Simulation summary

With PBEsol, we obtain for rock-salt ScAs (space group Fm-3m, No. 225) ((001)-plane biaxial strain: +1.2%) a crystal density of 4.926 g/cc, an average distance from each atom to its closest neighbor of 2.696 Å, a distance from arsenic to the closest atom in its first coordination shell of 2.696 Å, a distance from arsenic to the furthest atom in its first coordination sphere of 2.738 Å and a strain perpendicular to the (001) plane of -0.352 %.

Calculations on B3N2P (space group I-4m2, No. 119) with MACE-MPA-0+D3(BJ) (machine-learned potential) (remark: doubtful: it relaxed to a cell whose proportions differ from the given one's by over 8%) yield a volume per atom of 7.5 Å³ per atom.

Calculations on BeZnSeTe (space group R3m, No. 160) with PET-OMAD-S (machine-learned potential) yield a formation energy of -0.53 eV/atom.

With PBEsol, we obtain for HfTaCN (space group P4/mmm, No. 123) an electronic density of states near the Fermi level (within about 0.2 eV) of 0.313 states/eV per atom, a mean Fermi speed of 9.101 10⁵ m/s, an intraband plasma frequency ωp (isotropic average) of 7.990 eV, a basal-plane Drude plasma energy ħω_p of 7.937 eV, an intraband plasma frequency ωp (E ∥ c) of 8.094 eV and an orientation-averaged ρλ product of 7.348 10⁻¹⁶ Ω m².

With PBEsol, we obtain for B2 TiRu (space group Pm-3m) (+3% biaxial strain in the (110) plane) (remark: without LO-TO splitting) a highest optical phonon frequency at Γ of 225 cm^-1.

With PBEsol, we obtain for GaAlSb2 (space group P-4m2) (at 2 GPa) a lowest zone-centre optic mode frequency (negative when imaginary) of 50.18 cm^-1, a Tr(κL)/3 at 300 K of 28.33 W/(m K), a κL perpendicular to c at 300 K of 29.04 W/(m K), a lattice thermal conductivity κL along c at 300 K of 26.91 W/(m K) and an average lattice thermal conductivity of the isotopically pure crystal at 300 K of 28.96 W/(m K).

With PBE0, we obtain for rock-salt PbTe (space group Fm-3m) (+0.75% biaxial strain in the (001) plane) a calculated energy band gap of 1.62 eV. In the lab, unstrained PbTe (Fm-3m) shows a band gap of 0.29 eV (powder, diffuse reflectance).

Calculations on Ru5Pt (space group R32, No. 155) with SevenNet-l3i5 (machine-learned potential) yield a formation energy of 0.01 eV/atom.